Calculated properties

Task: estimate the r²SCAN result for Fe5Se6 (space group C222).
Answer: magnetization M 0.36 Bohr magnetons per atom

Task: estimate the r²SCAN result for CuScO3 (space group R3c).
Answer: cell volume per atom 10.4 Å3/atom

Task: estimate the r2SCAN+rVV10 result for CsCl (cesium chloride) (space group P-6m2).
Answer: cell volume per atom 41.4 Å3/atom
In the lab, CsCl (Pm-3m) shows a volume of 34.84 Å³/atom (diffraction).

Task: estimate the r²SCAN result for GdPtP (space group P-6m2).
Answer: magnetization M 2.41 Bohr magnetons per atom

Task: estimate the r²SCAN result for Cs2TcF7 (space group P4/nmm).
Answer: mass density 3.71 g/cm³, energy relative to competing phases 160 meV atom⁻¹ and cohesive energy (E_coh) 3.94 eV/atom

Task: estimate the r²SCAN result for Ca4MgSe3F4 (space group R-3m).
Answer: enthalpy of formation -3.09 eV/atom

Task: estimate the r²SCAN result for wolframite-type ScTaO4 (space group P2/c).
Answer: mass density 6.89 g/cm³, energy relative to competing phases -71 meV atom⁻¹ and cohesive energy (E_coh) 7.37 eV/atom

Task: estimate the r2SCAN+rVV10 result for La2CuAuGa4 (space group Amm2).
Answer: shear modulus μ 45 GPa and modulus of elasticity 115 GPa

Q: What does r²SCAN give for W2ReRh (space group Pmm2) (no spin)?
A: The enthalpy of formation is 0.08 eV/atom.

Q: What does r²SCAN give for ScZr8In (space group P21/m)?
A: The shear modulus μ is 43 GPa and the modulus of elasticity is 111 GPa.

Task: estimate the r²SCAN result for LuNi4P2 (space group P42/mnm).
Answer: mass density 9.04 g/cm³, cohesive energy (E_coh) 5.11 eV/atom and N(E_F) 0.66 per eV per atom

Q: What does r2SCAN+U give for CoVF9 (space group P1)?
A: The maximum local magnetic moment is 3.21 Bohr magnetons, the saturation magnetisation μ_0M_s is 0.00 T and the energy change from FM to the most stable non-FM ordering is -1 meV per magnetic atom.

Q: What does r2SCAN+U give for KNiO2 (space group Ima2)?
A: The maximum local magnetic moment is 1.80 Bohr magnetons, the saturation magnetisation μ_0M_s is 0.00 T and the energy change from FM to the most stable non-FM ordering is -241 meV per magnetic atom.

Q: What does r2SCAN+rVV10 give for Na3VO2(HIO6)·5H2O (space group P-1)?
A: The cell volume per atom is 9.6 Å3/atom.

Task: estimate the r2SCAN+U+rVV10 result for Cs3Mn2F9 (space group C2).
Answer: mass density 4.43 g/cm³ and energy relative to competing phases 53 meV atom⁻¹

Q: What does HSE06 give for NaUN2 (space group R-3m)?
A: The enthalpy of formation is -1.30 eV/atom.

Task: estimate the r2SCAN+U result for Fe3VO6 (space group C2).
Answer: magnetization M 0.00 Bohr magnetons per atom

Task: estimate the r²SCAN result for SrCd (space group Pm-3m).
Answer: mass density 5.03 g/cm³, energy relative to competing phases -28 meV atom⁻¹, cohesive energy (E_coh) 1.77 eV/atom and N(E_F) 0.69 per eV per atom

Q: What does r²SCAN give for Ta5Os3C (space group P63/mcm)?
A: The computed band gap is 0.00 eV.

Q: What does HSE06 give for KTaO3 (space group Pm-3m)?
A: The enthalpy of formation is -2.74 eV/atom.
As measured, it has a formation enthalpy of -1408 kJ/mol (perovskite, powder, calorimetry).

Q: What does PBE give for CaAlF5 (calcium pentafluoroaluminate) (space group C2221)?
A: The magnetization M is 0.00 Bohr magnetons per atom.

Q: What does PBE give for Ag2O3 (silver(III) oxide) (space group Fdd2)?
A: The computed band gap is 0.39 eV.

Q: What does PBE give for Ca2Gd (space group P-3m1)?
A: The maximum local magnetic moment is 7.35 Bohr magnetons, the saturation magnetisation μ_0M_s is 0.00 T, the modulus of the electron spin polarization P(E_F) is 0.0 % and the energy change from FM to the most stable non-FM ordering is -60 meV per magnetic atom.

Task: estimate the optB86b-vdW result for POI3 (space group P21/m).
Answer: magnetization M 0.00 Bohr magnetons per atom